Computed values

C$_{2}$H$_{5}$NO$_{2}$ in No. 1, at a pressure of 4 GPa / rVV10 / a-axis lattice constant: 3.647 Å / b-axis length: 4.380 Å / c lattice constant: 4.781 Å / density ρ: 1.815 g/cm³ / nearest-neighbor distance averaged over all atoms: 1.131 Å
Sc$_{2}$Y$_{3}$SiTe$_{5}$ in No. 12, (010)-plane biaxial strain: -1.6% / r2SCAN / a-axis lattice constant: 13.32 Å / b-axis length: 6.026 Å / c lattice constant: 8.354 Å / density ρ: 5.349 g/cm³ / nearest-neighbor distance averaged over all atoms: 2.881 Å / smallest first-neighbour distance of silicon: 2.731 Å
In3Ga5Se5S3 in P3m1 / r2SCAN+D3(BJ) / a-axis lattice constant: 3.791 Å / c lattice constant: 32.31 Å / density ρ: 4.890 g/cm³ / nearest-neighbor distance averaged over all atoms: 2.476 Å / smallest first-neighbour distance of indium: 2.503 Å / longest In–neighbour distance in the first coordination sphere: 2.786 Å
AuPdV$_{2}$S$_{4}$ in No. 149 / r2SCAN / a-axis lattice constant: 5.486 Å / c lattice constant: 15.05 Å / density ρ: 6.774 g/cm³ / nearest-neighbor distance averaged over all atoms: 2.317 Å / smallest first-neighbour distance of vanadium: 2.326 Å / longest V–neighbour distance in the first coordination sphere: 2.340 Å
AmOI, 2D form / PBEsol / a-axis lattice constant: 3.955 Å / nearest-neighbor distance averaged over all atoms: 2.648 Å / thickness between the outermost atoms: 6.034 Å
Mg2Hg2ZnTe5 in R3m, R3m order with 25% unlike pairs / r2SCAN / a-axis lattice constant: 4.563 Å / c lattice constant: 55.57 Å / density ρ: 5.734 g/cm³ / nearest-neighbor distance averaged over all atoms: 2.761 Å
AlB$_{3}$P$_{4}$ in No. 160 / r2SCAN / a-axis lattice constant: 3.349 Å / c lattice constant: 33.73 Å / density ρ: 2.787 g/cm³ / nearest-neighbor distance averaged over all atoms: 2.007 Å
CoPtFeMn in No. 44, [100] axis strained uniaxially by -3.6% / PBEsol / a-axis lattice constant: 3.455 Å / b-axis length: 3.691 Å / c lattice constant: 7.369 Å / density ρ: 12.89 g/cm³ / nearest-neighbor distance averaged over all atoms: 2.502 Å / smallest first-neighbour distance of cobalt: 2.476 Å
BaScCuSe3 in Cmcm, +1.5% uniaxial strain along [100] / r2SCAN / a-axis lattice constant: 4.126 Å / b-axis length: 13.84 Å / c lattice constant: 10.24 Å / density ρ: 5.482 g/cm³ / nearest-neighbor distance averaged over all atoms: 2.618 Å / smallest first-neighbour distance of scandium: 2.717 Å
HfLi$_{2}$Br$_{6}$ in No. 162 / rev-vdW-DF2 / a-axis lattice constant: 6.642 Å / c lattice constant: 6.244 Å / density ρ: 4.677 g/cm³ / nearest-neighbor distance averaged over all atoms: 2.641 Å
In$_{2}$Au$_{2}$Co in No. 156 / PBEsol / a-axis lattice constant: 4.416 Å / c lattice constant: 5.502 Å / density ρ: 12.20 g/cm³ / nearest-neighbor distance averaged over all atoms: 2.676 Å
Ti$_{10}$B$_{5}$CSi$_{4}$ in No. 6 / r2SCAN / a-axis lattice constant: 5.462 Å / b-axis length: 3.132 Å / c lattice constant: 15.64 Å / density ρ: 4.106 g/cm³ / nearest-neighbor distance averaged over all atoms: 2.275 Å / conventional-cell β: 96.76 deg
C$_{6}$H$_{7}$NO$_{3}$ in No. 11, at a pressure of 6 GPa / r2SCAN+D3(BJ) / a-axis lattice constant: 5.430 Å / b-axis length: 5.495 Å / c lattice constant: 8.379 Å / density ρ: 1.880 g/cm³ / nearest-neighbor distance averaged over all atoms: 1.167 Å / smallest first-neighbour distance of oxygen: 1.213 Å
GaFeY in No. 129, (110)-plane biaxial strain: -1% / r2SCAN / a-axis lattice constant: 4.238 Å / c lattice constant: 6.188 Å / density ρ: 6.410 g/cm³ / nearest-neighbor distance averaged over all atoms: 2.551 Å / smallest first-neighbour distance of gallium: 2.420 Å / longest Ga–neighbour distance in the first coordination sphere: 2.420 Å
SnSi5CGe5 in P3m1 / r2SCAN / a-axis lattice constant: 3.862 Å / c lattice constant: 19.09 Å / density ρ: 4.272 g/cm³ / nearest-neighbor distance averaged over all atoms: 2.302 Å
C$_{6}$H$_{2}$Br$_{2}$N$_{2}$O in No. 19, at a pressure of 1 GPa / r2SCAN+D3(BJ) / a-axis lattice constant: 3.939 Å / b-axis length: 6.435 Å / c lattice constant: 26.79 Å / density ρ: 2.719 g/cm³ / nearest-neighbor distance averaged over all atoms: 1.340 Å / smallest first-neighbour distance of nitrogen: 1.316 Å [experiment: C6H2Br2N2O (P212121): a = 4.098, b = 6.553, c = 26.857 Å (200 K, diffraction, on the paper's own axes)]